DFT results

Formula, Symmetry, Theory, Result, experiment
C8H10Br2, C2/c, r2SCAN+rVV10, energy above the convex hull 158 meV/atom; cohesive energy 4.42 eV atom⁻¹; ρ 2.15 g/cm³, -
Pd2PtBi6, P-31m, r2SCAN+rVV10, unscreened plasma frequency 4.25 eV; rms Fermi velocity ⟨v_F²⟩^(1/2) 6.05 ×10⁵ m/s; electrical resistivity times electron MFP 17.9 ×10⁻¹⁶ Ω m²; smallest intraband plasma frequency 4.19 eV; maximum plasma frequency 4.38 eV; ρ_0λ along the best axis 17.3 ×10⁻¹⁶ Ω m², -
ZnVAs2O7, P2_1/c, r2SCAN+U, energy separation between the spin-up and spin-down valence band maxima 0.63 eV; onset of opposite-spin states above the bottom of the conduction band 0.59 eV, -
orthorhombic BaSi2, -, r2SCAN, bulk modulus K 34 GPa, bulk modulus 27.9 GPa
ZrBi, Cmcm, r2SCAN, unscreened intraband plasma energy 2.12 eV; lowest bare plasma energy over all polarisations 1.86 eV; lowest plasmon excitation energy 16.61 eV; α_s (opaque sample) 49 %; visible transmittance T_vis at a film thickness of 10 nm 23 %; spectral extent of optical hyperbolicity 0.00 eV, -
Ho5S7, C2/m, r2SCAN, elastic tensor component C11 138 GPa; elastic tensor component C12 57.2 GPa; elastic tensor component C13 61.5 GPa; elastic tensor component C22 166 GPa; elastic tensor component C23 46.9 GPa; elastic tensor component C33 141 GPa, -
alpha-TiNI, -, r2SCAN+rVV10, bulk modulus K 48 GPa, -
perovskite CaRhO3, -, r2SCAN, Ca 3d PDOS at E_F (states/eV/Ca atom) 0.030; Rh 4d PDOS at E_F (states/eV/Rh atom) 0.90; O 2p PDOS at E_F (states/eV/O atom) 0.25, -
C8H8Br2, P2_1/c, r2SCAN+rVV10 shifted to the HSE06 gap, direct absorption onset at α = 1 μm⁻¹ 4.07 eV; calculated energy difference ΔE (absorption onset minus band gap) 0.14 eV; direct absorption onset at α = 10 μm⁻¹ 4.13 eV; coefficient of direct absorption for 589 nm light 0.00 per μm; maximum theoretical PV efficiency for a 0.5-micrometer-thick absorber (direct absorption only) 0.0 %, -
Sc2MoB6, P6/mmm, r2SCAN, (ρλ)_max (worst transport axis) 24.5 ×10⁻¹⁶ Ω m², -
CeZr2F11, Ibam, r2SCAN+U, distance between the nearest zirconium and fluorine atoms 2.03 Å; distance between the nearest cerium and fluorine atoms 2.40 Å, -
Sc2Cu2Si3, Cmcm, r2SCAN, minimum Si–Si interatomic distance 2.30 Å; distance between the nearest copper and silicon atoms 2.32 Å; distance between the nearest scandium and silicon atoms 2.77 Å, -
Ta2Rh5Al, Pbam, r2SCAN, average partial charge on tantalum by Bader partitioning 1.55 e; average partial charge on rhodium by Bader partitioning -1.02 e; average partial charge on aluminum by Bader partitioning 2.00 e, -
Ba2Zn15Ga2, R-3m, r2SCAN, Ba 5d PDOS at E_F (states/eV/Ba atom) 0.43; Zn 3d PDOS at E_F (states/eV/Zn atom) 0.004; Ga 4s PDOS at E_F (states/eV/Ga atom) 0.019; Ga 4p PDOS at E_F (states/eV/Ga atom) 0.17, -
Sc2CrC3, Pbam, r2SCAN, optical absorption per unit volume of a small spherical particle in water between 400 and 700 nm 17 μm²/μm³; optical absorption per unit volume of a small spherical particle in water between 700 and 1350 nm 7.4 μm²/μm³, -
antiperovskite Pr3InN, Pm-3m, r2SCAN+rVV10, wavelength of the dip in R(λ) 470 nm; R_min at the reflectivity dip 50 %, -
minyulite (KAl2(PO4)2F·4H2O), -, r2SCAN+rVV10 shifted to the HSE06 gap, refractive index n_a at 589 nm 1.54; index of refraction along b at a wavelength of 589 nm 1.54; n_c(589 nm) 1.53, "refractive index 1.533 (orthorhombic, at 589 nm, greatest principal value), refractive index 1.53 (orthorhombic, at 589 nm, middle principal value)"
CoIr, P4/mmm, r2SCAN, N(E_F) with SOC 1.01 per eV per atom; cohesive energy with SOC 5.45 eV atom⁻¹, -
Y2FeSi4, Amm2, r2SCAN, bulk modulus K 84 GPa, -
CsKPaBr6, P-31c, r2SCAN+rVV10, saturation magnetisation μ_0M_s 0.030 T, -
PbSnGeCl6, P4_2nm, r2SCAN+rVV10, average volume per atom 29.9 Å³/atom, -
Ag2Au8Ge, P4/mmm, r2SCAN, shear modulus 21.7 GPa; Young's modulus 61.5 GPa; Poisson ratio 0.42; ρ 15.6 g/cm³; bulk modulus B 126 GPa; universal anisotropy index A^U 0.94, -
Sr3IrIn, Pmmn, r2SCAN, color coordinate L* 73; a* coordinate in CIELAB color space 2; CIELAB b* -4; CIELAB chroma 4, -
Sc5Ir6Al, Immm, r2SCAN, unscreened intraband plasma energy 2.19 eV; lowest bare plasma energy over all polarisations 2.11 eV; lowest plasmon excitation energy 13.87 eV; quasi-static Q_LSPR (−ε_1/ε_2) at 633 nm 0.45; α_s (opaque sample) 39 %; visible transmittance T_vis at a film thickness of 10 nm 35 %, -
RbTl2BiBr6, R3, r2SCAN+rVV10, average partial charge on rubidium by Bader partitioning 0.85 e; average partial charge on thallium by Bader partitioning 0.70 e; average partial charge on bismuth by Bader partitioning 1.55 e; average partial charge on bromine by Bader partitioning -0.63 e, -
Mg3Zn2Ga2, Immm, r2SCAN, Zn 3d PDOS at E_F (states/eV/Zn atom) 0.008; Ga 4s PDOS at E_F (states/eV/Ga atom) 0.053; Ga 4p PDOS at E_F (states/eV/Ga atom) 0.42, -
Ca8Au2Al, C2/m, r2SCAN, color coordinate L* 84; a* coordinate in CIELAB color space -2; CIELAB b* 4; CIELAB chroma 4, -
AgMn7O12, Im-3, r2SCAN+U, Ag 4d PDOS at E_F (states/eV/Ag atom) 0.034; Mn 3d PDOS at E_F (states/eV/Mn atom) 0.29; O 2p PDOS at E_F (states/eV/O atom) 0.12, -
Cs2KCrH6, Fm-3m, r2SCAN, average chromium spin moment with its induced spin polarisation included 3 μ_B, -
Sr2PdPtZn, Imm2, r2SCAN, real permittivity ε′ at 633 nm -1.6; imaginary part of the relative permittivity at 633 nm 9.0, -
Sr2ZrPt4Sn3, P-4m2, r2SCAN, unscreened intraband plasma energy 3.14 eV; lowest bare plasma energy over all polarisations 1.52 eV; lowest plasmon excitation energy 13.01 eV; quasi-static Q_LSPR (−ε_1/ε_2) at 633 nm 0.16; α_s (opaque sample) 45 %; visible transmittance T_vis at a film thickness of 10 nm 37 %, -
NdMnSi, P4/nmm, r2SCAN, average QTAIM atomic volume of Nd 23.0 Å3; average QTAIM atomic volume of Mn 14.1 Å3; average QTAIM atomic volume of Si 25.8 Å3, -